Calculated properties

| Crystal | Space group | System | Theory | Remark | Result | experimental value |
|---|---|---|---|---|---|---|
| Pd$_3$Pt$_5$Si$_2$Ge$_6$ | Pm, No. 6 | - | HISS | - | near-Fermi-level density of states (DOS, window half-width ≈ 0.4 eV) 0.216 states/eV per atom | - |
| Sn$_2$OF$_5$ | C2/m, No. 12 | substitutional N impurity at the O site, 1 in 4 | DFT (PBEsol) | doubtful | energy of substitution 4.49 eV | - |
| Co$_5$PdHfGe$_4$ | Amm2, No. 38 | - | WC | doubtful: it includes the strain energy of another functional's geometry | ΔH$_{mix}$ relative to Co$_6$HfGe$_4$ (P-6m2) and Pd$_6$HfGe$_4$ (P-6m2) 27.87 meV/atom | - |
| PdHF$_6$ | C2/m, No. 12 | - | HSEsol | - | near-Fermi-level density of states (DOS, window half-width ≈ 0.4 eV) 0.275 states/eV per atom | - |
| La2FePdO6 | R-3 | - | r2SCAN meta-GGA | not the ground state | mean atomic volume 12.4 Å^3/atom | - |
| Y$_2$Ni$_2$O$_5$ | P4$_2$/m, No. 84 | - | r2SCAN+rVV10 | doubtful | hole conductivity effective mass (directional harmonic mean) 8.275 m₀ | - |
| Na$_2$YTlBr$_6$ | R3, No. 146 | substitutional Co impurity at the Tl site, 1 in 4 | vdW-DF-cx | doubtful | calculated width of the largest electronic gap close to E$_F$ 1.429 eV | - |
| In$_2$Al$_2$BAs$_5$ | R3m, No. 160 | - | DFT (PBEsol) | - | elastic stiffness constant C$_{44}$ 29.33 GPa; VRH Poisson's ratio 0.297; H$_V$ (empirical estimate) 4.847 GPa; polycrystalline longitudinal sound velocity 4.809 km/s; shear sound speed (polycrystalline) 2.582 km/s; θ$_D$ from the mean sound velocity 301.5 K | - |
| CaCo$_2$P$_2$ | P4/nmm, No. 129 | (100) face, 15.4 Å film | HISS | - | calculated band-gap energy 0.00 eV | - |
| Ti3Sn | Cmcm | - | r2SCAN meta-GGA | - | formation enthalpy -0.34 eV atom⁻¹ | - |
| cubic Laves phase ytterbium dialuminide | - | neutral Al vacancy, 24-atom cell, Yb-rich | MACE-MPA-0 (machine-learned potential) | - | E$_f$ 0.75 eV | - |
| NaInSe$_2$ | R-3m, No. 166 | - | r2SCAN meta-GGA | - | a 3.997 Å; length of lattice vector c 20.84 Å; ρ$_{calc}$ 5.111 g cm⁻³; average nearest-neighbor distance 2.834 Å; minimum distance between any two atoms 2.777 Å | a = 3.972, c = 20.89 Å (powder, X-ray diffraction) |
| AuIn$_2$Sn$_2$Sb | R-3m, No. 166 | (10-10) face, 9.2 Å film | r2SCAN meta-GGA | - | average nearest-neighbor distance 2.818 Å; distance between the top and bottom atomic planes of the slab 10.13 Å; minimum distance between any two atoms 2.725 Å | - |
| VW$_2$Ge$_3$Si$_3$ | I4mm, No. 107 | substitutional In impurity at the Ge site (next to 1 Ge, 4 Si, 1 V and 4 W), 1 in 12 | r2SCAN+SOC | doubtful: it includes the strain energy of another functional's geometry | energy of substitution 1.39 eV | - |
| U$_2$O$_4$BrCl | - | sheet | optB86b-vdW+U+SOC | - | magnetization M 0.19 μ_B/atom | - |
| Zr$_6$C$_3$O$_2$ | C2/m, No. 12 | - | MACE-MPA-0 (machine-learned potential) | - | B$_0$ 181 GPa | - |
| Nb$_4$O$_5$ | P4$_2$/nmc, No. 137 | substitutional As impurity at the O site (site 2 of 2), 1 in 20 | HSE06 hybrid DFT | doubtful: it includes the strain energy of another functional's geometry | energy of substitution 7.18 eV | - |
| ordered In$_{0.6}$Al$_{0.4}$P | Cm, No. 8 | - | DFT (PBEsol) | without LO-TO splitting | highest optical phonon frequency at Γ 423 cm-1 | - |
| ZrCl2I2 | P2/c | S substituting for Cl, 1 in 12 | rVV10 | doubtful: the moment doesn't fit the electron count, so bands are partly filled on this k-mesh | calculated width of the largest electronic gap close to E$_F$ 1.848 eV; calculated HOMO-LUMO energy gap ΔE$_{HL}$ 0.000 eV | - |
| CsPb$_2$F$_5$ | I4/mmm, No. 139 | (100) face, 4.7 Å film | HSE06 hybrid DFT | doubtful: the cells may differ in a second way, such as a distortion that only some of them made, so their differences needn't come from the stated change | E$_{vac}$ − E$_{CBM}$ 0.83 eV | - |
| wurtzite cadmium sulfide | P6$_3$mc, No. 186 | substitutional Ir impurity at the Cd site, 1 in 18 | r2SCAN meta-GGA | - | energy of substitution 3.47 eV | - |
| MnPt$_2$Se$_6$ | C2/m, No. 12 | sheet, 2 layers | r2SCAN+rVV10 | - | highest spin moment of any atom 3.353 μ_B | - |
| Ga$_3$N$_2$P | C2, No. 5 | (100) face, 15.2 Å film | OFR2 | - | E$_{vac}$ − E$_{CBM}$ 4.34 eV | - |
| ZrCu$_9$In$_2$ | R-3m, No. 166 | neutral In vacancy, 36-atom cell, from the pure elements | DFT (PBEsol) | - | E$_f$ 1.67 eV | - |
| 211 MAX phase Ta$_2$AlC | - | substitutional Sc impurity at the Ta site, 1 in 16 | r2SCAN meta-GGA | - | near-Fermi-level density of states (DOS, window half-width ≈ 0.4 eV) 0.280 states/eV per atom | - |
| Cr2Rh3Pt4 | C2/m | (001) surface, 15.3 Å film | vdW-DF-cx | not the ground state | electron work function 4.64 eV | - |
| Co$_7$Ga | Fm-3m, No. 225 | substitutional Zn impurity at the Ga site, 1 in 4 | DFT-LDA | - | near-Fermi-level density of states (DOS, window half-width ≈ 0.4 eV) 1.539 states/eV per atom; spin polarization P close to the Fermi level -52.15 %; cell spin magnetic moment 39.43 μ_B; highest spin moment of any atom 1.450 μ_B | - |
| Ta$_3$W$_2$Mo | Cmmm, No. 65 | (010) face, 20.3 Å film | r2SCAN+SOC | - | specific surface energy 2.99 J/m2 | - |
| Rb$_6$AsBi | P-6m2, No. 187 | - | DFT (PBEsol) | - | near-Fermi-level density of states (DOS, window half-width ≈ 0.4 eV) 0.816 states/eV per atom | - |
| NbCr$_2$Se$_6$ | C2/m, No. 12 | sheet, 1 layer | rVV10 | - | magnetization M 0.56 μ_B/atom | - |
| zinc-blende GaN | F-43m | - | HSE06+BSE | - | reflectance R at λ = 589 nm 17.99 %; refractive index at a wavelength of 589 nm 2.473 | refractive index 2.5 (zincblende, at 413 nm) |
| CaHfNi$_2$ | P4/mmm, No. 123 | - | DFT (PBEsol) | - | near-Fermi-level density of states (DOS, window half-width ≈ 0.4 eV) 0.630 states/eV per atom; polycrystalline shear modulus in the Voigt-Reuss-Hill approximation 41.22 GPa; Hill Young's modulus E$_H$ 106.7 GPa; elastic stiffness constant C$_{11}$ 152.5 GPa; elastic stiffness constant C$_{12}$ 67.26 GPa; elastic stiffness constant C$_{13}$ 47.36 GPa | - |